Calculated properties

With r²SCAN, we obtain for AuGeSc in P6_3mc (remark: doubtful) a density of states within about 0.2 eV of the Fermi level of 0.136 states/eV per atom. Calculations on AsW in I4_1md with WC yield a theoretical band gap of 0.00 eV. Calculations on O2Si in Cc (under 3 GPa) with r²SCAN yield a lattice constant a of 4.966 Å, a lattice constant b of 8.163 Å, a lattice constant c of 7.955 Å, a density of 2.482 g/cm³, a mean distance to the nearest neighbour of 1.603 Å and a shortest distance from O to its first shell of neighbours of 1.596 Å. As measured, O2Si (Cc) has a = 18.54, b = 4.99, c = 23.83 Å (X-ray diffraction, on the paper's own axes). As measured, O2Si (tridymite, Cc) at ambient pressure has a density of 2.3 g/cm³. Calculations on scheelite-type INaO4 in I4_1/a with PBE0@PBE yield a theoretical band gap of 4.66 eV. With GGA-PBE, we obtain for AgLi in I4_1/amd a resistivity times mean free path, ρλ (in the basal plane) of 12.41 10⁻¹⁶ Ω m² and a resistivity times mean free path, ρλ (along c) of 8.341 10⁻¹⁶ Ω m². With GGA-PBEsol, we obtain for antifluorite Na2S a shear modulus (Hill average) of 18.67 GPa, a Young's modulus (Hill average) of 46.43 GPa, an elastic constant C11 of 56.61 GPa, an elastic constant C12 of 16.92 GPa, an elastic constant C44 of 17.93 GPa and a Poisson's ratio (Hill average) of 0.243. When Na2S (Fm-3m) is measured, the C11 is 81.4 GPa (antifluorite), the C12 is 33.4 GPa (antifluorite) and the C44 is 21.3 GPa (antifluorite). Calculations on Ag2InGa in P4/mmm with r²SCAN+rVV10+SOC (remark: doubtful) yield a mean Fermi velocity of 11.70 10⁵ m/s. With r²SCAN, we obtain for CdFe2V in Fm-3m (remark: doubtful: it includes the strain energy of another functional's geometry) an energy of formation of 0.37 eV per atom. With GGA-PBEsol, we obtain for C2TaTi in P4/mmm an energy of formation of -0.86 eV per atom. With GGA-PBEsol, we obtain for InAl3Sb2As2 in P-4m2 an energy of formation of -0.19 eV per atom. Calculations on CuS2Sc in P3m1 (uniaxially strained by +0.8% along [0001]) with GLLB-SC yield a mean electron mass of 0.79 electron masses. With PET-OMat-S (machine-learned potential), we obtain for Al2TaTi in P4/mmm ((1+1) SL) a volume of 16.5 Å³ per atom. Calculations on GePtZr in F-43m with LDA yield a bulk modulus of 168 GPa. With r²SCAN, we obtain for ordered Ta0.5Nb0.5Mo in Fm-3m (keeping the TaWMo2 lattice) an elastic Debye temperature of 366.9 K. With AM05, we obtain for B19 AuCd in Pmma a volume of 18.4 Å³ per atom. Measurements on it find a volume of 18.27 Å³/atom (diffraction). With GGA-PBE, we obtain for GaB2P3 in I-4m2 an energy of formation of -0.23 eV per atom. With vdW-DF-cx, we obtain for InP (+2% isotropic strain within the (110) plane) a volume of 26.3 Å³ per atom. In experiments on unstrained InP (F-43m), the volume is 25.27 Å³/atom (diffraction). With RPBE, we obtain for N2Sr2Zn in I4/mmm (+2.25% isotropic strain within the (001) plane) (remark: doubtful) a hole mass (harmonic mean over directions) of 0.839 m_e. Calculations on alpha-BeO4S (+2% isotropic strain within the (001) plane) with GGA-PBEsol yield a transverse speed of sound in a polycrystal of 3.657 km/s and an elastic Debye temperature of 517.3 K. With LDA, we obtain for BiGaN2 in P-4m2 a density of states within about 0.2 eV of the Fermi level of 0.284 states/eV per atom and a mean Fermi velocity of 3.868 10⁵ m/s. Calculations on GaP with GGA-PBEsol yield a volume of 20.1 Å³ per atom. Experimentally, GaP (F-43m) has a volume of 20.24 Å³/atom (diffraction). Calculations on AuLi2Sn in F-43m (under 4 GPa) with PET-OMAD-S (machine-learned potential) yield a bulk modulus of 82 GPa. Calculations on CuAu-ordered GaAlAs2 in P-4m2 with LDA yield a hole mass (harmonic mean over directions) of 0.162 m_e. Calculations on α-NiS (under 10 GPa) with GGA-PBEsol yield a change in volume of -5.341 %.